Simulation summary

1. ordered Mg$_{0.25}$Zn$_{0.75}$S (Amm2): optB88-vdW calculated band gap 2.23 eV; vs measured: Mg0.25Zn0.75S (alloy, P63mc): band gap 3.95 eV (film, 300 K, optical transmission)